Simulation summary

compound; space group; case; functional; result; expt.
SnSO4; Pnma, no. 62; -; r²SCAN+rVV10; magnetic moment 0.00 Bohr magnetons per atom; -
HgCu2GeTe3Se; Cm, no. 8; -; r²SCAN+rVV10; E_form -0.16 eV atom⁻¹; -
Si3B; I-42d, no. 122; treated as non-magnetic; DFT (r2SCAN); "crystal density 2.46 g/cm³; DOS at EF 0.442 per eV per atom"; -
Cd3Re(H2PO3)8·4H2O; P1, no. 1; -; DFT (r2SCAN); "shear modulus 16 GPa; E 42 GPa"; -
SnZnAg2S4; I-42m, no. 121; -; the study of doping limits (r²SCAN, against HSE06's band edges); "n-type doping limit below the conduction band minimum 0.22 eV; p-type doping limit relative to the valence band maximum 0.07 eV; max(n-type doping limit below CBM, p-type doping limit above VBM) 0.22 eV"; -
MgCu2SiSe4; Pmn21, no. 31; -; HSE06 with spin-orbit coupling where it matters, averaged at 300 K, over all directions; average hole effective mass (HSE06) 0.72 m_e; -
V3O5; P-1, no. 2; -; r²SCAN+U; cell volume per atom 10.3 Å³/atom; V3O5 (C2/c): volume 10.17 Å³/atom (diffraction)
MgRb4Cl6; R-3c, no. 167; -; EOM-CCSD; "mean F-center absorption energy (EOM-CCSD) 2.86 eV; lowest F-center absorption energy (EOM-CCSD) 2.48 eV; F-center band splitting (EOM-CCSD) 0.76 eV"; -